First-principles data

r²SCAN+D3(BJ)-ATM run on ilmenite-type LiNbO3, biaxially strained by +1% in the (0001) plane (remark: without LO-TO splitting) finished: maximum zone-center phonon frequency (no LO-TO splitting) = 783 cm⁻¹ [experimental value: unstrained LiNbO3 (R-3): highest zone-centre phonon = 738 cm⁻¹ (powder, Raman scattering)]